Calculated properties

- ZnNiGe [F4̄3m, No. 216], compare: mixture: DFT-PBEsol volume in PBEsol 14.43 Å³ per atom, formation energy in PBEsol -0.200 eV per atom
- ZrGeTe [P4/nmm, No. 129], compare: elements: DFT-PBEsol volume in PBEsol 21.05 Å³ per atom, formation energy in PBEsol -0.875 eV per atom; vs observed: volume = 21.42 Å³/atom (diffraction)